Computed values

Task: estimate the r²SCAN+D4 result for tetragonal Au3Cu in I4/mmm, tetragonal (+1.2% biaxial strain in the (100) plane).
Answer: V/N 16.0 Å^3/atom
When unstrained Au3Cu (Pm-3m) is measured, the volume is 17.07 Å³/atom (diffraction).

Q: What does DFT (r2SCAN) give for orthorhombic CaLuNO in Pmma, orthorhombic?
A: The V/N is 16.0 Å^3/atom.

Q: What does DFT (LDA) give for CaZn3S2Se2 in Amm2?
A: The V/N is 21.3 Å^3/atom.

Task: estimate the hybrid DFT (HSE06) result for tetragonal AuCu2Zn in I-4m2, tetragonal.
Answer: V/N 13.9 Å^3/atom

Q: What does HISS give for tetragonal YScSb2O8 in I-4m2, tetragonal?
A: The V/N is 13.6 Å^3/atom.

Q: What does DFT (PBEsol) give for orthorhombic ZrCoZn in Cmcm, orthorhombic (+1.6% uniaxial strain along [001])?
A: The V/N is 14.9 Å^3/atom.

Q: What does r²SCAN+D3(BJ) give for trigonal Se in P3121 (+2% uniaxial strain along [0001])?
A: The V/N is 26.9 Å^3/atom.
In the lab, unstrained Se (P3221) shows a volume of 27.10 Å³/atom (diffraction).

Q: What does r²SCAN+SOC give for orthorhombic Ir3Zn in Pmmm, orthorhombic?
A: The V/N is 14.0 Å^3/atom.

Q: What does DFT (LDA) give for SeTe2 in P1?
A: The V/N is 28.5 Å^3/atom.

Task: estimate the HISS result for monoclinic BeCdSn2SbAs3 in Cm, monoclinic.
Answer: V/N 26.0 Å^3/atom

Q: What does OFR2 give for tetragonal V7Re in I4/mmm, tetragonal?
A: The V/N is 13.2 Å^3/atom.

Task: estimate the PET-MAD-S 1.6 (machine-learned potential) result for monoclinic Mg3Zn3S2Se4 in Cm, monoclinic.
Answer: V/N 23.3 Å^3/atom

Q: What does hybrid DFT (HSE06) give for rhombohedral ThOsH6 in R-3m, rhombohedral (at 2 GPa)?
A: The V/N is 8.4 Å^3/atom.

Q: What does DFT (PBEsol) give for rhombohedral Ca2PdAl3 in R-3m, rhombohedral?
A: The V/N is 19.7 Å^3/atom.

Task: estimate the r²SCAN+rVV10 result for tetragonal Ta4MoC4 in I4/m, tetragonal.
Answer: V/N 11.8 Å^3/atom

Q: What does r²SCAN+SOC give for monoclinic Ag2HgSnS3Se in Cm, monoclinic (-2% uniaxial strain along [010])?
A: The V/N is 25.2 Å^3/atom.

Task: estimate the DFT (PBEsol) result for tetragonal TaRu3Ge2 in P4/mmm, tetragonal (-1.6% uniaxial strain along [001]).
Answer: V/N 14.1 Å^3/atom

Task: estimate the DFT (r2SCAN) result for monoclinic Sr2Zn2In2Cd3Ga in C2, monoclinic.
Answer: V/N 24.4 Å^3/atom

Q: What does DFT (PBEsol) give for monoclinic Cs2Ag2HfSe2S2 in C2, monoclinic?
A: The V/N is 29.2 Å^3/atom.

Q: What does MACE-MPA-0 (machine-learned potential) give for rhombohedral MgSc2N in R-3m, rhombohedral?
A: The V/N is 17.8 Å^3/atom.

Task: estimate the TPSS result for L10 NiFe in P4/mmm (+3% uniaxial strain along [100]).
Answer: V/N 11.1 Å^3/atom
When unstrained NiFe (P4/mmm) is measured, the volume is 11.49 Å³/atom (diffraction).

Task: estimate the hybrid DFT (HSE06) result for La2Ni2GeAs in P-6m2.
Answer: V/N 20.8 Å^3/atom

Q: What does Stillinger-Weber (force field) give for wurtzite zinc telluride (at 1 GPa)?
A: The V/N is 27.9 Å^3/atom.
Experimentally, ZnTe (P63mc) at ambient pressure has a volume of 27.59 Å³/atom (diffraction).

Q: What does WC give for Sc2NbGaC in P4/mmm?
A: The V/N is 16.6 Å^3/atom.